[PBE+D3(BJ)] BeGeS3 (space group R3m), substitutional Bi impurity at the Ge site, 1 in every 7 substituted (remark: doubtful: the moment doesn't fit the electron count, so bands are partly filled on this k-mesh): calculated largest energy gap near the Fermi level = 0.485 eV, calculated occupied-unoccupied gap = 0.000 eV
[PET-OMat-S (machine-learned potential)] GaVC2(11-20) (space group R3m), thickness t = 4.9 Å: surface formation energy = 1.72 J/m2
[GGA-PBEsol] D022 NbPd3(1 0 0), thickness t = 3.9 Å: surface formation energy = 2.34 J/m2
[r²SCAN] W3MoGeSi7 (space group Pm): a-axis length = 4.540 Å, b lattice parameter = 4.563 Å, c-axis length = 7.892 Å, β (conventional cell) = 90.30 deg
[GGA-PBEsol] Ru2CoCu (space group Pmmm) (remark: doubtful): formation energy from the elements = 0.30 eV atom⁻¹
[GGA-PBEsol] W2Mo (space group I4/mmm), (001) surface, 4.7 Å film: surface formation energy = 4.53 J/m2
[GGA-PBEsol] BN (space group F-43m): calculated largest energy gap near the Fermi level = 4.292 eV, calculated occupied-unoccupied gap = 4.292 eV; vs experimental value: band gap 6.4 eV (zincblende, 300 K, indirect)
[GGA-PBE] CdFeCl4 (space group C2/m), sheet, 2 layers: WF = 5.31 eV
[PBEsol0] Mn2NbVO7 (space group Cm): largest local magnetic moment (spin contribution) = 4.013 Bohr magnetons
[optB88-vdW] Sn2Ge2Se2TeS (space group Pm): mh* (harmonic average over directions) = 0.315 m_0, maximum zone-centre phonon frequency ω_max of the modelled cell = 274.1 cm-1, ΔH_mix relative to SnGeSeTe (Pm) and SnGeSeS (Pm) = 23.33 meV per atom
[B3LYP] Ge2SiN4 (space group Cc), neutral Si antisite on the Ge site (site 2 of 2), simulation box of 28 atoms: calculated largest energy gap near the Fermi level = 4.592 eV, calculated occupied-unoccupied gap = 4.592 eV
[GGA-PBEsol] Fe5Ni (space group Cmmm), (010) surface, 3.9 Å film: surface formation energy = 2.71 J/m2
[PBE+D3(BJ)] hexagonal Na3P(0001) (space group P6_3/mmc), thickness t = 4.4 Å: VBM depth below vacuum = 2.60 eV
[HSE] zircon-type LuVO4(1 1 0), thickness t = 9.9 Å: calculated bandgap energy = 4.21 eV; vs experimental value: bulk LuVO4 (I41/amd): band gap 3.79 eV (normal-incidence reflectance maximum)
[PBE+D3(BJ)] AuBiAsBr (space group R3m), two-dimensional crystal, layer count 3: DOS within ~0.2 eV of EF = 0.154 states/eV per atom
[GGA-PBEsol] Ge3SSeTe(0 1 0) (space group Cm), thickness t = 4.0 Å: electron affinity (EA) = 4.01 eV
[GGA-PBEsol] Li7VAs4 (space group C2/c), substitutional Te impurity at the As site (site 2 of 2), 1 in every 8 substituted: total spin moment per cell = 1 Bohr magnetons, largest local magnetic moment (spin contribution) = 0.962 Bohr magnetons
[GGA-PBEsol] ordered Sn0.5Ge0.5Te(0 1 0) (space group Cm), thickness t = 4.3 Å: surface formation energy = 0.27 J/m2
[PET-OMat-S (machine-learned potential)] MnFe3Ni2 (space group P4/mmm): B0 = 142 GPa
[r2SCAN+rVV10] Ni3PtO8 (space group P-3m1): calculated bandgap energy = 0.83 eV
[rev-vdW-DF2] ordered CdS0.25Se0.25Te0.5 (space group Pm), substitutional Sb impurity at the S site, 1 in every 4 substituted: calculated largest energy gap near the Fermi level = 0.240 eV, calculated occupied-unoccupied gap = 0.000 eV
[rev-vdW-DF2] ordered Sn0.5Ge0.5S0.5Se0.5 (space group Pmc2_1): conduction-band effective mass = 0.30 m_0
[HSE06@PBE] GeHfO4 (space group P21/m), (010) surface, 7.8 Å film: VBM depth below vacuum = 8.69 eV
[GGA-PBE] TiFe3Co2(1 0 0) (space group Cmmm), thickness t = 8.0 Å (remark: doubtful): WF = 4.59 eV
[HSE] BiSbS3 (space group R3m), two-dimensional crystal, layer count 3 (remark: doubtful): electron affinity (EA) = 5.02 eV
[GGA-PBEsol] SiO2 (space group Pna21), (100) surface, 10.3 Å film: VBM depth below vacuum = 7.00 eV; vs experimental value: SiO2 (amorphous): ionisation energy 9.4 eV
[DFT-LDA] ordered Ga0.5Al0.5N, film, in (11-20) orientation,, ~8 Å thick, outermost Ga replaced by B: electron affinity (EA) = 3.29 eV
[rev-vdW-DF2] Ge2SbAsTe5 (space group P3m1), neutral Te vacancy (next to 3 As and 3 Ge), pure-element reservoirs, 36-atom supercell: energy of formation = 2.03 eV
[GGA-PBE] SC16 GaAs(0 0 1), thickness t = 7.1 Å: surface formation energy = 0.21 J/m2; vs experimental value: GaAs (F-43m): surface energy 0.76 J/m² (single crystal, (110) face, double cantilever beam)
[SCAN] I-Cu2WS4 (space group I-42m), two-dimensional crystal, layer count 2: VBM depth below vacuum = 5.92 eV
[DFT-LDA] ordered Zr0.5Ti0.5N (space group Cmmm), substitutional Sn impurity at the Ti site (site 2 of 2), 25% Sn doping: DOS within ~0.4 eV of EF = 0.312 states/eV per atom
[GGA-PBE] ordered Hf0.5Zr0.5 (space group P-6m2), neutral Zr vacancy, supercell of 36 atoms, under zirconium-rich conditions: energy of formation = 2.12 eV